[r2SCAN+U] CrMnCsF6 (space group Imma): formation enthalpy = -3.09 eV atom⁻¹
[DFT (r2SCAN)] B2 TiAl (space group Pm-3m): formation enthalpy = -0.30 eV atom⁻¹; vs expt.: TiAl (P4/mmm): formation enthalpy = -70.2 kJ/mol
[DFT (r2SCAN)] BaSr5O6 (space group C2/m): formation enthalpy = -2.92 eV atom⁻¹
[DFT (r2SCAN)] CdCu2SiTeS3 (space group Pmn21): formation enthalpy = -0.51 eV atom⁻¹
[DFT (r2SCAN)] NaK2Cl3 (space group P-3m1): formation enthalpy = -2.17 eV atom⁻¹
[DFT (r2SCAN)] BaSrAuN (space group Cmcm): formation enthalpy = -0.75 eV atom⁻¹
[DFT (r2SCAN)] InNi3N (space group Pm-3m): formation enthalpy = -0.14 eV atom⁻¹
[DFT (r2SCAN)] V2UO6 (space group P-31m): formation enthalpy = -3.01 eV atom⁻¹
[r2SCANh] ScInTe3 (space group C2/m): formation enthalpy = -0.94 eV atom⁻¹
[DFT (r2SCAN)] CdAu2La2 (space group P4/mbm): formation enthalpy = -0.81 eV atom⁻¹
[DFT (r2SCAN)] NiSnSb (space group Pmn21): formation enthalpy = -0.14 eV atom⁻¹
[DFT (r2SCAN)] ordered Cd0.5Zn0.5Te (space group I-42d): formation enthalpy = -0.56 eV atom⁻¹